| Crystal | Symmetry | Case | Functional | Remark | Result | experimental value |
|---|---|---|---|---|---|---|
| C15 NaPt2 | #227 | (111) facet | r2SCAN | - | γ_surf 1.27 J m-2 | - |
| CuTi5S10 | #2 | - | r2SCAN | - | shear modulus 34 GPa; elastic modulus 85 GPa | - |
| CuAl5S8 | F-43m | - | r2SCAN | - | average volume per atom 17.6 A^3/atom | - |
| CaRu2As2 | #139 | - | HSE06 | - | HSE06 bulk modulus 112.6 GPa; shear modulus calculated with the HSE06 hybrid functional 70 GPa; elastic modulus E at the HSE06 level 174 GPa | - |
| Ti6In2O | #12 | - | r2SCAN | - | average volume per atom 16.3 A^3/atom | - |
| ZrTiSe4 | #10 | - | r2SCAN+rVV10 | - | average volume per atom 23.9 A^3/atom | volume 23.13 Å³/atom (diffraction) |
| BaEr2NiO5 | #71 | - | r2SCAN+U | 4f moments left out | total magnetic moment per atom 0.00 Bohr magnetons per atom | - |
| Sn3Se4 | Pbam | - | r2SCAN+rVV10 | - | average volume per atom 28.6 A^3/atom | - |
| SrPdIn3 | #107 | (110) facet | r2SCAN | - | γ_surf 0.78 J m-2 | - |
| ZrTaSb | #139 | - | r2SCAN | - | density 10.35 g/cm³; ΔE vs. competing phases 13 meV/atom; E_coh 5.94 eV atom⁻¹; electronic DOS g(E_F) 0.45 per eV per atom | - |
| SrMg3GeN4 | #8 | (10-1) facet | r2SCAN | may be polar | γ_surf 1.30 J m-2 | - |
| LiAlTe2 | I-42d | - | HSE06 | - | theoretical band gap E_g 3.13 eV | - |
| H5As3O10 | #2 | - | r2SCAN+rVV10 | - | total magnetic moment per atom 0.00 Bohr magnetons per atom | - |
| RbErS2 | #166 | - | r2SCAN+rVV10 | 4f levels left out | theoretical smallest valence-to-conduction band separation at the same k-point 3.37 eV | - |
| Mn2AlC | #194 | (20-21) facet | r2SCAN | - | γ_surf 1.78 J m-2 | - |
| half-Heusler NbRuSb | F-43m | - | r2SCAN | - | K_0 182 GPa | - |
| EuGa4 | #139 | - | r2SCAN | - | density 7.09 g/cm³; ΔE vs. competing phases -41 meV/atom; E_coh 3.21 eV atom⁻¹; electronic DOS g(E_F) 0.27 per eV per atom | - |
| Ti5Ge2Sb2 | #64 | - | r2SCAN | - | shear modulus 51 GPa; elastic modulus 133 GPa | - |
| InSb3Se6 | #11 | (10-3) facet | r2SCAN+rVV10 | - | γ_surf 0.28 J m-2 | - |
| Sr2Ru3O8 | #12 | - | r2SCAN | - | E_f -1.81 eV atom⁻¹ | - |
| La5Sb4S | I4/m | (310) surface | r2SCAN | - | γ_surf 0.54 J m-2 | - |
| BaB2S4 | Cc | - | diffusion Monte Carlo on cohesion (with LDA's fixed nodes, against r2SCAN+rVV10) | - | cohesive energy correction ΔE_coh from diffusion quantum Monte Carlo -0.23 eV atom⁻¹ | - |
| Cu(IO3)2 | P21/m | - | r2SCAN+rVV10 | the magnetic order is undecided | total magnetic moment per atom 0.11 Bohr magnetons per atom | - |
| Ti5Sn | P21/m | - | r2SCAN | - | K_0 108 GPa | - |